DFT results

ThPd2Ge2 [I4/mmm, No. 139], element: Ge by PBEsol, harmonic → lowest Γ-point optical phonon frequency (PBEsol, negative if imaginary) 63 1/cm, PBEsol wavenumber of the highest mode at q = 0 with no LO-TO correction 260 1/cm, lowest cell-doubling zone-boundary phonon frequency from PBEsol (imaginary frequencies given as negative) 40 1/cm, most negative imaginary-mode wavenumber calculated with the PBEsol functional (0 if none) 0 1/cm, upper edge of the PBEsol phonon spectrum 266 1/cm, PBEsol mean phonon frequency ⟨ω⟩ 133 1/cm
LiNi4O5 [I4/m] by PBEsol, harmonic → lowest Γ-point optical phonon frequency (PBEsol, negative if imaginary) 128 1/cm, PBEsol wavenumber of the highest mode at q = 0 with no LO-TO correction 486 1/cm, upper edge of the PBEsol phonon spectrum 494 1/cm
Sc2Se3 [R-3] by PBEsol, harmonic → lowest Γ-point optical phonon frequency (PBEsol, negative if imaginary) 91 1/cm, PBEsol wavenumber of the highest mode at q = 0 with no LO-TO correction 312 1/cm, lowest cell-doubling zone-boundary phonon frequency from PBEsol (imaginary frequencies given as negative) 48 1/cm, most negative imaginary-mode wavenumber calculated with the PBEsol functional (0 if none) 0 1/cm, upper edge of the PBEsol phonon spectrum 313 1/cm, PBEsol mean phonon frequency ⟨ω⟩ 162 1/cm
3R-CuInO2, element: Cu by PBEsol, harmonic → lowest Γ-point optical phonon frequency (PBEsol, negative if imaginary) 125 1/cm, PBEsol wavenumber of the highest mode at q = 0 with no LO-TO correction 655 1/cm, lowest cell-doubling zone-boundary phonon frequency from PBEsol (imaginary frequencies given as negative) 37 1/cm, most negative imaginary-mode wavenumber calculated with the PBEsol functional (0 if none) 0 1/cm, upper edge of the PBEsol phonon spectrum 708 1/cm, PBEsol mean phonon frequency ⟨ω⟩ 304 1/cm; vs lab value: highest zone-centre phonon = 678 cm⁻¹ (3-layer polytype, powder, Raman)
AlP2 [Pa-3, No. 205] by PBEsol, harmonic → lowest Γ-point optical phonon frequency (PBEsol, negative if imaginary) 116 1/cm, PBEsol wavenumber of the highest mode at q = 0 with no LO-TO correction 484 1/cm, lowest cell-doubling zone-boundary phonon frequency from PBEsol (imaginary frequencies given as negative) 84 1/cm, most negative imaginary-mode wavenumber calculated with the PBEsol functional (0 if none) 0 1/cm, upper edge of the PBEsol phonon spectrum 484 1/cm, PBEsol mean phonon frequency ⟨ω⟩ 253 1/cm
Li2OsP2 [P4/mbm, No. 127] by PBEsol, harmonic → lowest Γ-point optical phonon frequency (PBEsol, negative if imaginary) 102 1/cm, PBEsol wavenumber of the highest mode at q = 0 with no LO-TO correction 496 1/cm, lowest cell-doubling zone-boundary phonon frequency from PBEsol (imaginary frequencies given as negative) -63 1/cm, most negative imaginary-mode wavenumber calculated with the PBEsol functional (0 if none) -63 1/cm, upper edge of the PBEsol phonon spectrum 500 1/cm
MgRuRhSb [P4/nmm, No. 129], element: Sb by PBEsol, harmonic → lowest Γ-point optical phonon frequency (PBEsol, negative if imaginary) 109 1/cm, PBEsol wavenumber of the highest mode at q = 0 with no LO-TO correction 322 1/cm, lowest cell-doubling zone-boundary phonon frequency from PBEsol (imaginary frequencies given as negative) 74 1/cm, most negative imaginary-mode wavenumber calculated with the PBEsol functional (0 if none) 0 1/cm, upper edge of the PBEsol phonon spectrum 322 1/cm, PBEsol mean phonon frequency ⟨ω⟩ 186 1/cm
YB2C2 [P4/mbm, No. 127] by PBEsol, harmonic → lowest Γ-point optical phonon frequency (PBEsol, negative if imaginary) 158 1/cm, PBEsol wavenumber of the highest mode at q = 0 with no LO-TO correction 1348 1/cm, lowest cell-doubling zone-boundary phonon frequency from PBEsol (imaginary frequencies given as negative) 124 1/cm, most negative imaginary-mode wavenumber calculated with the PBEsol functional (0 if none) 0 1/cm, upper edge of the PBEsol phonon spectrum 1351 1/cm, PBEsol mean phonon frequency ⟨ω⟩ 593 1/cm
Mg3Pt2Be3 [R-3m, No. 166], element: Pt by PBEsol, harmonic → lowest Γ-point optical phonon frequency (PBEsol, negative if imaginary) 73 1/cm, PBEsol wavenumber of the highest mode at q = 0 with no LO-TO correction 679 1/cm, lowest cell-doubling zone-boundary phonon frequency from PBEsol (imaginary frequencies given as negative) 15 1/cm, most negative imaginary-mode wavenumber calculated with the PBEsol functional (0 if none) 0 1/cm, upper edge of the PBEsol phonon spectrum 679 1/cm, PBEsol mean phonon frequency ⟨ω⟩ 261 1/cm
Li5Ca [P6/mmm, No. 191], element: Ca by PBEsol, harmonic → lowest Γ-point optical phonon frequency (PBEsol, negative if imaginary) -34 1/cm, PBEsol wavenumber of the highest mode at q = 0 with no LO-TO correction 376 1/cm, lowest cell-doubling zone-boundary phonon frequency from PBEsol (imaginary frequencies given as negative) -71 1/cm, most negative imaginary-mode wavenumber calculated with the PBEsol functional (0 if none) -71 1/cm, upper edge of the PBEsol phonon spectrum 400 1/cm
BaIn2Ga2 [I4/mmm, No. 139] by PBEsol, harmonic → lowest Γ-point optical phonon frequency (PBEsol, negative if imaginary) 49 1/cm, PBEsol wavenumber of the highest mode at q = 0 with no LO-TO correction 214 1/cm, lowest cell-doubling zone-boundary phonon frequency from PBEsol (imaginary frequencies given as negative) 49 1/cm, most negative imaginary-mode wavenumber calculated with the PBEsol functional (0 if none) 0 1/cm, upper edge of the PBEsol phonon spectrum 214 1/cm, PBEsol mean phonon frequency ⟨ω⟩ 106 1/cm
BaSmNi2O5 [P4/mmm, No. 123] by PBEsol, harmonic → lowest Γ-point optical phonon frequency (PBEsol, negative if imaginary) 85 1/cm, PBEsol wavenumber of the highest mode at q = 0 with no LO-TO correction 489 1/cm, lowest cell-doubling zone-boundary phonon frequency from PBEsol (imaginary frequencies given as negative) 56 1/cm, most negative imaginary-mode wavenumber calculated with the PBEsol functional (0 if none) 0 1/cm, upper edge of the PBEsol phonon spectrum 522 1/cm, PBEsol mean phonon frequency ⟨ω⟩ 285 1/cm
NaAgBi2S4 [P2/m, No. 10], element: Ag by PBEsol, harmonic → lowest Γ-point optical phonon frequency (PBEsol, negative if imaginary) 42 1/cm, PBEsol wavenumber of the highest mode at q = 0 with no LO-TO correction 265 1/cm, lowest cell-doubling zone-boundary phonon frequency from PBEsol (imaginary frequencies given as negative) -40 1/cm, most negative imaginary-mode wavenumber calculated with the PBEsol functional (0 if none) -40 1/cm, upper edge of the PBEsol phonon spectrum 271 1/cm
TiVH3 [P4/nmm, No. 129], element: H by PBEsol, harmonic → lowest Γ-point optical phonon frequency (PBEsol, negative if imaginary) 170 1/cm, PBEsol wavenumber of the highest mode at q = 0 with no LO-TO correction 1398 1/cm, lowest cell-doubling zone-boundary phonon frequency from PBEsol (imaginary frequencies given as negative) 84 1/cm, most negative imaginary-mode wavenumber calculated with the PBEsol functional (0 if none) 0 1/cm, upper edge of the PBEsol phonon spectrum 1437 1/cm, PBEsol mean phonon frequency ⟨ω⟩ 867 1/cm
CoNiBeSi [F-43m, No. 216] by PBEsol, harmonic → lowest Γ-point optical phonon frequency (PBEsol, negative if imaginary) 221 1/cm, PBEsol wavenumber of the highest mode at q = 0 with no LO-TO correction 422 1/cm, lowest cell-doubling zone-boundary phonon frequency from PBEsol (imaginary frequencies given as negative) 137 1/cm, most negative imaginary-mode wavenumber calculated with the PBEsol functional (0 if none) 0 1/cm, upper edge of the PBEsol phonon spectrum 441 1/cm, PBEsol mean phonon frequency ⟨ω⟩ 289 1/cm
tetragonal YC2 by PBEsol, harmonic → lowest Γ-point optical phonon frequency (PBEsol, negative if imaginary) 340 1/cm, PBEsol wavenumber of the highest mode at q = 0 with no LO-TO correction 1645 1/cm, lowest cell-doubling zone-boundary phonon frequency from PBEsol (imaginary frequencies given as negative) 81 1/cm, most negative imaginary-mode wavenumber calculated with the PBEsol functional (0 if none) 0 1/cm, upper edge of the PBEsol phonon spectrum 1645 1/cm, PBEsol mean phonon frequency ⟨ω⟩ 434 1/cm